Calculated properties

## rock-salt GeSe in Fm-3m
DFT-PBEsol results
V/N: 22 Å³ per atom
measured: GeSe (Pnma): volume 22.57 Å³/atom (diffraction)

## Cu2Mg2O3 in C2/m
DFT-r2SCAN results
V/N: 13 Å³ per atom

## TiSbO2(CO3) in Cmcm
r2SCAN+U+rVV10 results
V/N: 14 Å³ per atom

## RaAg2F8 in I-4
DFT-r2SCAN results
V/N: 16 Å³ per atom